Computed values

DFT (LDA) run on α-cristobalite SiO2 (P41212), (001) surface, 6.9 Å film finished: electron affinity = 4.55 eV; vs experimental value: SiO2 (phase not stated): electron affinity 0.9 eV
DFT-PBEsol run on trigonal W3MoB8 (#156) finished: DOS within ~0.4 eV of EF = 0.278 states/eV per atom
r²SCAN+rVV10 run on trigonal Sn2PtSe6 (#164), Hf_Sn, 1 out of 8 (remark: doubtful: it includes the strain energy of another functional's geometry) finished: substitution energy E_sub = -2.83 eV
HSE06@PBE run on orthorhombic BaPbZr2O6 (#25), Va_O^0 (6-fold site), 30-atom supercell finished: calculated largest energy gap near the Fermi level = 3.700 eV, calculated E_LUMO − E_HOMO = 0.162 eV
PBE+D3(BJ) run on tetragonal MgIn3 (#139), (100)-oriented surface, slab thickness = 9.2 Å finished: DOS within ~0.2 eV of EF = 0.490 states/eV per atom
DFT-PBE run on trigonal HfZrCN (#156), S_N, 1 out of 9 (remark: doubtful: it includes the strain energy of another functional's geometry) finished: substitution energy E_sub = 1.42 eV
DFT-PBEsol run on CdZnS2 (P3m1) finished: calculated largest energy gap near the Fermi level = 1.282 eV, calculated E_LUMO − E_HOMO = 1.282 eV
rev-vdW-DF2 run on tetragonal Ta2VC3 (#139), Va_C^0 (next to 5 Ta and 1 V), 30-atom supercell, elemental reference states (remark: doubtful: it includes the strain energy of another functional's geometry) finished: E_f = 0.86 eV
vdW-DF-cx run on rhombohedral IrCu (#166), (11-20)-oriented surface, slab thickness = 5.3 Å finished: surface energy γ = 3.14 J/m^2
DFT (LDA) run on orthorhombic InAlN2 (#31), (100)-oriented surface, slab thickness = 8.2 Å finished: calculated direct band gap = 1.147 eV; vs experimental value: Al0.5In0.5N (alloy, wurtzite, P63mc): optical gap 2.56 eV (film, sputtered on sapphire, degenerate n-type 10^20-10^21 cm-3, Burstein-Moss shifted)
DFT-PBEsol run on monoclinic Cd2Zn3S5 (#8), Cu_Zn (site 2 of 3), 1 out of 9 finished: unit cell dimension a = 6.722 Å, b = 3.881 Å, c-axis length = 16.32 Å, mean dopant-site bond length (CN = 4) = 2.297 Å, relative change in volume per atom = -0.865 %
DFT (LDA) run on orthorhombic WTe2 (#31), isolated sheet, 1 ML finished: DOS within ~0.2 eV of EF = 0.173 states/eV per atom
DFT (LDA) run on CuBiSCl2 (Cmcm), Zr substituting for Bi, 16.7% Zr (remark: doubtful: the moment doesn't fit the electron count, so bands are partly filled on this k-mesh) finished: net spin magnetisation per cell = 0.671 μB, maximum atom-resolved spin moment = 0.583 μB
DFT (LDA) run on orthorhombic SnGeS2 (#26), isolated sheet, number of layers: 2 finished: harmonic average of the effective mass of holes over crystal directions = 0.329 m_0
DFT-PBE run on Zn2As3I (C2/c), (001) surface, 11.6 Å film finished: mean nearest-neighbor separation = 2.513 Å, film thickness measured between the outermost atomic centers = 11.15 Å, shortest interatomic contact = 2.417 Å
DFT-PBEsol run on W (Im-3m), Cu substituting for W, 1 in 32 finished: DOS within ~0.4 eV of EF = 0.476 states/eV per atom
PET-MAD-S 1.6 (machine-learned potential) run on Sn2SiGe3 (P3m1), (11-20) surface, 6.3 Å film, hydrogen-capped finished: E_surf with the bulk solid and H2 molecules as reference states = 0.422 J/m^2
DFT-PBE run on trigonal PtTe2 (#164), (10-10)-oriented surface, slab thickness = 3.5 Å finished: electron affinity = 3.90 eV
PET-OMat-S (machine-learned potential) run on rhombohedral InVO3 (#155) finished: bulk elastic modulus = 172 GPa
DFT-PBE run on thortveitite-type In2Ge2O7 (#12) finished: unit cell dimension a = 6.740 Å, b = 8.988 Å, c-axis length = 5.026 Å, density ρ = 5.438 g/cm³, mean nearest-neighbor separation = 1.848 Å, lattice angle β of the conventional cell = 102.4 deg; vs experimental value: a = 6.647, b = 8.773, c = 4.918 Å (300 K, X-ray diffraction, on the paper's own axes)
DFT (LDA) run on CdI2-type TiTe2, Bi_Te, -1.6% equibiaxial strain parallel to (0001), Bi doping level 25% finished: DOS within ~0.4 eV of EF = 0.573 states/eV per atom
AM05 run on rhombohedral Bi2FeRuO6 (#146) finished: magnetization M = 0.40 μB/atom
DFT-PBEsol run on orthorhombic BaAg2TiSe4 (#23), (010)-oriented surface, slab thickness = 7.5 Å finished: mean nearest-neighbor separation = 2.539 Å, film thickness measured between the outermost atomic centers = 6.919 Å, shortest interatomic contact = 2.368 Å
DFT-r2SCAN run on tetragonal NbWO4 (#113) finished: DOS within ~0.4 eV of EF = 0.340 states/eV per atom
DFT-PBEsol run on Heusler LiPd2Ge, (110)-oriented surface, slab thickness = 4.2 Å finished: surface energy γ = 0.98 J/m^2
DFT-PBEsol run on tetragonal TiWRh2 (#123), (110)-oriented surface, slab thickness = 5.9 Å finished: vacuum work function = 4.46 eV
DFT-PBEsol run on ThCr2Si2-type LaCo2P2, Va_P^0, 25-atom supercell finished: mean outward displacement of first-shell atoms from the defect site = 0.039 Å, maximum host-atom displacement Δr_max = 0.109 Å
DFT-PBE run on cubic Ag3Zn (#221), (111)-oriented surface, slab thickness = 6.9 Å (remark: doubtful) finished: DOS within ~0.2 eV of EF = 0.339 states/eV per atom
DFT-PBE run on trigonal SnGe (#164), (10-10)-oriented surface, H-terminated 11.1 Å slab (remark: doubtful: it includes the strain energy of another functional's geometry) finished: E_surf with the bulk solid and H2 molecules as reference states = 0.226 J/m^2
optB88-vdW run on Cu, (110) film, about 9 Å thick, with Au for the outermost Cu (remark: doubtful) finished: DOS within ~0.2 eV of EF = 0.282 states/eV per atom
DFT-PBEsol run on WMo (Cmme), (010) surface, 6.7 Å film finished: vacuum work function = 4.87 eV
SCAN run on zinc-blende ZnS (F-43m), P substituting for S, 1 in 16 (remark: doubtful: it includes the strain energy of another functional's geometry) finished: substitution energy E_sub = 2.68 eV